## Ga2AlSb3 (space group Imm2), 1.5 GPa
PET-MAD-S 1.6+D3(BJ) (machine-learned potential) results
volume: 28 Å³/atom

## Zn4Ta2O9 (space group P-3c1), -1.5% (0001) biaxial strain
r2SCAN results
volume: 11 Å³/atom

## tetragonal dimolybdenum nitride, -0.5% (001) biaxial strain
PET-OMat-S (machine-learned potential) results
volume: 12 Å³/atom
expt.: unstrained Mo2N (I41/amd): volume = 11.76 Å³/atom (diffraction)

## LaAuSb2 (space group P4/nmm)
r2SCAN results
volume: 26 Å³/atom
expt.: volume = 25.66 Å³/atom (diffraction)

## HfO2 (space group P42/nmc), +2.25% biaxial strain in the (001) plane
PBE results
volume: 12 Å³/atom
expt.: unstrained HfO2 (P21/c): volume = 11.53 Å³/atom (diffraction)

## MnCo3PbSi3 (space group R3)
PBEsol results
volume: 13 Å³/atom

## RuNi2AgAl4 (space group P4/mmm)
LDA results
volume: 13 Å³/atom

## Mg2YSbO2 (space group I4/mmm), 4 GPa
PBE results
volume: 16 Å³/atom

## CuS (copper monosulfide) (space group Fm-3m)
SevenNet-l3i5 (machine-learned potential) results
volume: 15 Å³/atom
expt.: CuS (P63/mmc): volume = 17.01 Å³/atom (diffraction)

## HfZrTiN3 (space group C2/m), -0.5% biaxial strain in the (001) plane
r2SCAN results
volume: 11 Å³/atom

## CdZn5SeTe5 (space group P3m1)
SevenNet-l3i5 (machine-learned potential) results
volume: 30 Å³/atom

## cubic Laves phase MgZn2, relaxed from Fd-3m
PBE results
volume: 17 Å³/atom
expt.: MgZn2 (P63/mmc): volume = 16.23 Å³/atom (diffraction)